Computed values

NdRu2CP [Cmcm] by PBEsol+DMFT -> largest persistent d-electron local moment in the paramagnet 0.090 μB, maximum short-time (τ = 0) d-shell moment 1.500 μB, QP mass enhancement 1.095
WMoO6, 2D form, +1% biaxial strain in its plane by SevenNet-0 (machine-learned potential) -> E(ε) − E(0) 2.335 meV/atom, avg. in-plane σ_2D (tension > 0) 2.001 N/m
Ag3AsO4 [R3c] by PBEsol -> volume 14.2 A^3/atom; vs measured: Ag3AsO4 (P-43n): volume 14.31 Å³/atom (diffraction)
rhombohedral SrGeH6 [R-3m, #166] by r²SCAN -> hole conductivity effective mass (directional harmonic mean) 0.612 m0, modulus of rigidity (Hill average) 24.61 GPa, VRH-averaged elastic modulus E 61.79 GPa, c11 77.53 GPa, c12 21.23 GPa